Computed values

According to WC, beta-cobalt has an elastic stiffness constant C12 of 194.9 GPa and a highest spin magnetic moment among all atomic sites of 1.615 Bohr magnetons. Experimentally, it has a C12 of 160 GPa (298 K). Experimentally, Co (cubic close-packed (fcc), nanocrystalline, Fm-3m) has an ordered moment of 1.8 μB (film, 21.6 nm, for Co, 300 K, SQUID magnetometry). At the DFT (LDA) level, fcc nickel shows an elastic stiffness constant C12 of 210.8 GPa, an elastic stiffness constant C44 of 159.6 GPa, a highest spin magnetic moment among all atomic sites of 0.635 Bohr magnetons, a polycrystalline Poisson's ratio ν (Hill average) of 0.306, a polycrystalline longitudinal elastic wave velocity v_l of 6.502 km s⁻¹ and a polycrystalline transverse sound velocity of 3.438 km s⁻¹. In the lab, it shows a C12 of 150.8 GPa (fcc), a C44 of 125 GPa (fcc), an ordered moment of 0.62 μB (for Ni, neutron scattering), a Poisson's ratio of 0.312 (fcc), a longitudinal speed of sound of 5600 m/s, or 5.6 km/s (298 K) and a transverse speed of sound of 2.96 km/s (from measured elastic properties). According to optB88-vdW, ferrite (iron) has an elastic stiffness constant C12 of 157.3 GPa, an elastic stiffness constant C44 of 104.5 GPa, a highest spin magnetic moment among all atomic sites of 2.124 Bohr magnetons, a polycrystalline Poisson's ratio ν (Hill average) of 0.310, a polycrystalline longitudinal elastic wave velocity v_l of 6.242 km s⁻¹ and a polycrystalline transverse sound velocity of 3.277 km s⁻¹. Experimentally, it has a C12 of 141 GPa (α, single crystal), a C44 of 112 GPa (α, single crystal, 293 K, ultrasonic), an ordered moment of 2.2 μB (bcc, for Fe, 0 K, neutron diffraction), a Poisson's ratio of 0.28 (welded), a longitudinal speed of sound of 5957 m/s (293 K, soft iron) and a transverse speed of sound of 3224 m/s (293 K).